crystal	symmetry	functional	cell volume per atom [Å³ per atom]	observed
Ba2PbTe3	Immm	r2SCAN+rVV10	40.2	-
K3SnF9	C2/c	r²SCAN	16.6	-
NaLi6TaO6	R-3m	r²SCAN	9.7	-
Cs3OsCl7	P4/mbm	r2SCAN+rVV10	31.5	-
KCu2MnCl6	C2/c	r2SCAN+U+rVV10	24.9	-
TmAgGe	P-62m	r²SCAN	19.9	-
Mg3Cu2Ga3	Cmcm	r²SCAN	17.0	-
KAuH3	I4/mmm	r²SCAN	14.4	-
CsNaHgSe2	Cmme	r2SCAN+rVV10	32.4	-
Zr2TcIr	Fm-3m	r²SCAN	17.6	-
GdLuV2O8	I-4m2	r²SCAN	13.2	-
C10H24CdCl2N4S2	P-1	r2SCAN+rVV10	10.2	volume = 10.81 Å³/atom (293 K, diffraction)
Sr2BiAlS5	Cmc21	r²SCAN	24.6	-
TlY2CuTe4	Cmcm	r2SCAN+rVV10	30.5	-
Fr3AgF4	Immm	r²SCAN	25.9	-
Dy	Im-3m	r²SCAN	32.0	Dy (P63/mmc): volume = 31.53 Å³/atom (49 K, diffraction)
AgInGa2	P21/m	r²SCAN	20.4	-
GaC4N2H4Cl3	C2/c	r2SCAN+rVV10	13.9	volume = 14.27 Å³/atom (123 K, diffraction)
NiSn2Te2F2	P-4m2	r²SCAN	21.2	-
SrAsP2	C2/m	r²SCAN	23.4	-
RbTlMn2Br6	C2/c	r2SCAN+U+rVV10	34.1	-
MnCr2WO8	Cmmm	r2SCAN+U	10.1	-
K2Sc2HfSe6	C2/m	r2SCAN+rVV10	27.4	-
half-Heusler LuNiBi	-	r²SCAN	21.4	-